Calculated properties

HSEsol run on orthorhombic Cs2Te3 (space group Pnma) finished: calculated direct band gap = 1.55 eV, calculated band gap in the presence of spin-orbit coupling = 1.40 eV, ρ = 4.98 g cm⁻³, decomposition energy (negative if stable) = 5 meV per atom
hybrid DFT (HSE06) run on orthorhombic Ag2HgGeSe4 (space group Pmn21) finished: net spin moment = 0.00 μB per atom
r2SCAN, Reuss's bound at 300 K run on tetragonal Nb2Rh (space group P42/mnm) finished: Reuss bulk modulus KR at 300 K (r2SCAN) = 214.6 GPa
Boltzmann equation in r2SCAN+U run on tetragonal Ni34Mn3O40 (space group I4/mmm) finished: average frequency-normalised phonon broadening at 300 K at the r2SCAN+U level = 1.5 %
DFT (r2SCAN) run on orthorhombic Rb2HfO3(010) surface (space group Pnma) finished: surface energy per unit area = 0.45 J/m²
DFT (r2SCAN) run on orthorhombic Hf(CN2)2(001) surface (space group Pbcn) finished: ionization potential = 6.31 eV
G0W0@r2SCAN run on orthorhombic Y4Sb3Se (space group Cmmm) finished: excited-electron lifetime at 2 eV from one-shot GW = 6.4 fs, G0W0 electron inelastic scattering length at 2 eV = 2.9 nm, G0W0 electron inelastic scattering length at 5 eV = 1.1 nm, inelastic lifetime τ of 2 eV holes in the G0W0 approximation = 13.2 fs, G0W0 hole inelastic mean free path at 2 eV = 4.9 nm
DFT (r2SCAN) run on Sr3Fe2O5 (space group Immm), (110) surface finished: surface energy per unit area = 0.86 J/m²
r2SCAN+rVV10 run on orthorhombic La3AlTe6(111) surface (space group Cmc21) finished: surface energy per unit area = 0.58 J/m²
DFT (r2SCAN) run on tetragonal LiHo4Al3 (space group I4/mmm) finished: modulus of rigidity (G) = 40 GPa, Young modulus = 99 GPa
DFT (r2SCAN) run on tetragonal NdPt3B (space group P4mm) finished: ħω_p (r²SCAN) = 3.80 eV, 300 K resistivity of 8-nm-wide square nanowires calculated with the r²SCAN functional = 37.7 μΩ·cm, phonon-limited resistivity at 77 K from the Ziman formula (r2SCAN) = 1.43 μΩ·cm, Drude mean free time of electrons at 300 K from the r2SCAN functional = 40.5 fs, temperature coefficient of resistivity (TCR) due to electron-phonon scattering at 300 K = 0.380 % per K, maximum-to-minimum directional resistivity ratio from the r²SCAN functional = 1.09
DFT (r2SCAN) run on orthorhombic Cu6SnGe (space group Pmm2) finished: ωp,mid/ωp,max (principal values) = 0.86, solar absorptivity of a planar surface = 31 %, luminous transmittance in daylight (10 nm film) = 22 %, plasmonic quality factor −ε1/ε2 at 633 nm = 0.00, reflectance at 633 nm = 51 %, polarization contrast in reflectance at 633 nm = 9 points
r2SCANh run on monoclinic Li2Ti6O13 (space group C2/m) finished: calculated direct band gap = 4.35 eV, ρ = 3.28 g cm⁻³, decomposition energy (negative if stable) = 28 meV per atom [expt.: band gap = 3.52 eV (powder)]
DFT (r2SCAN) run on tetragonal Ti2ZnAl(110) surface (space group P4/mmm) finished: electron work function = 3.96 eV
DFT (r2SCAN) run on orthorhombic CoRhAs (space group Pnma) finished: bulk modulus K = 203 GPa
Boltzmann equation in the hybrid HSE06 run on monoclinic Al4TiO8 (space group C2/m), temperature: 300 finished: HSE06-BTE ⟨κl⟩ at 300 K = 19.04 W m⁻¹ K⁻¹, smallest eigenvalue of κ_lat (HSE06, phonon BTE, T = 300 K) = 11.13 W m⁻¹ K⁻¹, highest-to-lowest directional ratio of lattice thermal conductivity κl at 300 K obtained by solving the BTE with HSE06 = 2.76, average fractional linewidth Γ/ω at T = 300 K from the HSE06 phonon BTE = 1.31 %, wave-like tunneling fraction of κL at 300 K from the Boltzmann transport equation with HSE06 = 3.61 %
r2SCAN+rVV10 run on ZnIn5S8 (space group F-43m) finished: transport spin polarisation Pt (negative for minority spin) = 0.00 %, RMS Fermi velocity vF,rms = 6.17 10⁵ m/s, smallest principal plasma frequency = 2.95 eV, resistivity–MFP product = 35.1 10⁻¹⁶ Ω m², ρλ figure of merit along the optimum axis = 35.1 10⁻¹⁶ Ω m², worst-axis ρλ product = 35.1 10⁻¹⁶ Ω m²
DFT (r2SCAN) run on cubic In4GeSe4(210) surface (space group Pa-3) finished: surface energy per unit area = 0.52 J/m²
hybrid DFT (HSE06) run on Bi2OSe2 (space group P4/nmm) finished: calculated direct band gap = 1.11 eV
DFT (r2SCAN) run on thortveitite (Sc2Si2O7) (space group C2/m), (20-1) surface finished: surface energy per unit area = 1.23 J/m²
strained cells' stresses (r2SCAN+rVV10) run on monoclinic Hg2Cd2ZnTe5 (space group C2), temperature: 900, bands: hse06, carriers: holes, doping: 19 finished: longitudinal elastic modulus (AMSET input) = 65 GPa
hybrid DFT (HSE06) run on pyrochlore La2Ti2O7 (space group Fd-3m) finished: calculated Eg = 4.47 eV [expt.: La2Ti2O7 (monoclinic perovskite, P21): band gap = 3.8 eV]
r2SCAN with the gap of HSE06, with independent particles run on Rb2HgSnTe4 (space group I-42m) finished: maximum principal long-wavelength index of refraction = 2.91, effective single-oscillator energy = 3.8 eV
r2SCAN+rVV10 run on Sc3InO (space group Pm-3m) finished: ΔEf = -1.65 eV atom⁻¹